Calculated properties

DFT-r2SCAN predicts that the (10$\bar{1}$0) surface plane of Zr$_{2}$NbCN$_{2}$ (P$\bar{3}$m1) (thickness t = 11.1 Å) has a WF of 3.36 eV.
DFT (LDA) predicts that selenium-site phosphorus in Y$_{4}$CSeS$_{2}$ (P2/m) (25% P doping) has a mean density of states in a window of roughly ±0.4 eV centred on E$_{F}$ of 0.277 states/eV per atom.
DFT-r2SCAN predicts that the (001) surface of Sr2Sc2O5 (C2/m) (11.1 Å film) has an ionisation energy of 5.47 eV.
HSE12s predicts that the (100) surface plane of Pd$_{5}$Zn$_{2}$Si (Pbam) (thickness t = 8.1 Å) has a WF of 4.43 eV.
DFT-r2SCAN gives Sc$_{2}$FePd (P4/mmm) a lattice parameter along the a axis of 3.202 Å, a c of 6.371 Å, a crystal density of 6.412 g/cc, an average distance from each atom to its closest neighbor of 2.737 Å and an average bond length from Fe to its 8 closest atoms of 2.704 Å.
r2SCAN+SOC gives ordered Ba$_{0.5}$Sr$_{1.5}$Zn (C2/m) a mean density of states in a window of roughly ±0.4 eV centred on E$_{F}$ of 1.131 states/eV per atom.
DFT-PBEsol predicts that ZrAuCuNi$_{3}$ (R3m) has a volume per atom of 13.0 A^3/atom.
revM06 gives In$_{6}$ReO$_{12}$ (R$\bar{3}$) (remark: doubtful) a theoretical widest DOS gap near the Fermi level E$_{F}$ of 3.285 eV.
MACE-MPA-0 (machine-learned potential) predicts that ordered Ba$_{0.5}$Sr$_{0.5}$ZrAs$_{2}$O$_{8}$ (C2/m) has a Voigt–Reuss–Hill shear modulus of 29.76 GPa, a modulus of elasticity (Hill average) of 74.28 GPa, a frequency of the highest optical mode at Γ in the computed cell of 890.3 cm⁻¹, a ν$_{VRH}$ of 0.248, a polycrystalline P-wave velocity of 4.677 km/s and an aggregate shear-wave velocity V$_{S}$ of 2.707 km/s.
DFT-r2SCAN gives diindium pentatelluride (Cmc2$_{1}$) (remark: doubtful: it includes the strain energy of another functional's geometry) a formation enthalpy of -0.32 eV atom⁻¹. When In2Te5 (phase not stated) is measured, the formation enthalpy is -175.3 kJ/mol, or -0.2596 eV/atom (298.15 K).
DFT-PBEsol predicts that La$_{2}$FeAlO$_{6}$ (I4/m) (remark: not the ground state; without LO-TO splitting) has a highest phonon wavenumber at q = 0 (without LO–TO splitting) of 717 cm⁻¹.
HISS predicts that the (001) surface plane of tin dioxide (Pnma) (thickness t = 16.9 Å) has a theoretical energy gap of 4.00 eV. In the lab, bulk SnO2 (tetragonal) shows a band gap of 3.6 eV (bulk value).
DFT-PBEsol gives selenium-site tellurium (site 2 of 3) in a sheet of ordered MoS$_{0.5}$Se$_{1.5}$ (substituted fraction x = 1/18) (remark: doubtful) a conduction band minimum below the vacuum level of 4.10 eV.
DFT-r2SCAN gives the (001) surface of RuInO4 (P2/c) (7.8 Å film) (remark: not the ground state) a specific surface energy of 1.48 J m-2.
BEEF-vdW predicts that Pd$_{3}$In$_{7}$ (Im$\bar{3}$m) has a mean density of states in a window of roughly ±0.4 eV centred on E$_{F}$ of 0.234 states/eV per atom.
DFT-PBEsol gives the (110) surface plane of vanadium monosulfide (Pnma) (thickness t = 5.5 Å) a specific surface energy of 1.41 J m-2.
MACE-MPA-0 (machine-learned potential) gives TaMoRuCoRh$_{4}$ (Amm2) a formation enthalpy of -0.31 eV atom⁻¹.
mBEEF predicts that VNi$_{3}$ (P6$_{3}$/mmc) has a volume per atom of 10.8 A^3/atom. As measured, VNi3 (I4/mmm) has a volume of 11.14 Å³/atom (diffraction).
DFT-PBEsol predicts that a neutral missing gold atom in MgAu$_{2}$O$_{4}$ (C2/c) (28 atoms per supercell, pure elements as reference) (remark: doubtful: it relaxed to a cell whose proportions differ from the given one's by over 8%) has an energy of formation of 3.65 eV.
DFT-r2SCAN predicts that zirconium-site tantalum in ZrNb$_{2}$CN$_{2}$ (P$\bar{3}$m1) (substituted fraction x = 1/4) has a lattice parameter along the a axis of 3.167 Å, a c of 7.767 Å, an average bond length at the dopant site (6 nearest neighbors) of 2.206 Å and a relative change in volume per atom of -0.961 %.
DFT-PBEsol gives tin-site arsenic (site 2 of 4) in La$_{3}$Ru$_{2}$Sn$_{7}$ (P2/m) (substituted fraction x = 1/14) a mean density of states in a window of roughly ±0.4 eV centred on E$_{F}$ of 0.629 states/eV per atom.
DFT-r2SCAN predicts that Fe$_{15}$Si (Pm$\bar{3}$m) has a mean density of states in a window of roughly ±0.4 eV centred on E$_{F}$ of 0.602 states/eV per atom, a spin polarization around the Fermi energy of -44.54 % and a largest atomic spin magnetic moment of 2.817 μB.
DFT-HSE06 predicts that the (100) surface plane of CaMgCu (Pbcm) (thickness t = 17.1 Å) has a mean density of states in a window of roughly ±0.2 eV centred on E$_{F}$ of 0.488 states/eV per atom.
SOGGA gives aluminum-site gallium in CaScAu$_{4}$Al$_{2}$ (R$\bar{3}$m) (substituted fraction x = 1/8) a mean density of states in a window of roughly ±0.4 eV centred on E$_{F}$ of 0.411 states/eV per atom.
DFT-HSE06 gives In substituting for Ta in alpha-Ta2C (P-3m1) (1 in 18) a mean density of states in a window of roughly ±0.4 eV centred on E$_{F}$ of 0.205 states/eV per atom.
DFT-r2SCAN gives cobalt-site iridium in Mg$_{2}$Co$_{3}$CuO$_{8}$ (R3m) (substituted fraction x = 1/6) a lattice parameter along the a axis of 5.774 Å, a c of 14.30 Å, an average bond length at the dopant site (6 nearest neighbors) of 1.994 Å and a relative change in volume per atom of 2.844 %.
DFT-HSE06 predicts that a (010) film of Mg3In2Ga (about 14 Å thick ({110} on the underlying tetragonal axes), with Pb for the outermost Ga) has a WF of 3.78 eV.
DFT-PBEsol predicts that Mg8Pd2Sn3 (Cmmm) has a formation enthalpy of -0.29 eV atom⁻¹.
r2SCAN+rVV10 gives Au substituting for Ir in D019 WIr3 (P63/mmc) (1 in 18) an energy of substitution of 1.94 eV.
DFT-HSE06 gives germanium-site iridium (10-fold site) in Nb$_{5}$Ge$_{3}$ (Fmmm) (substituted fraction x = 1/12) (remark: doubtful: it includes the strain energy of another functional's geometry) an energy of substitution of 0.78 eV.
DFT-r2SCAN gives the (11$\bar{2}$0) surface plane of La$_{2}$CoAlO$_{6}$ (R$\bar{3}$) (thickness t = 8.0 Å) a conduction band minimum below the vacuum level of 4.46 eV.
DFT-HSE06 predicts that niobium-site hafnium in ordered CrTa$_{0.5}$Nb$_{0.5}$C$_{2}$ (R$\bar{3}$m) (substituted fraction x = 1/4) (remark: doubtful: the cells may differ in a second way, such as a distortion that only some of them made, so their differences needn't come from the stated change) has a total magnetization of the cell of 20.82 μB.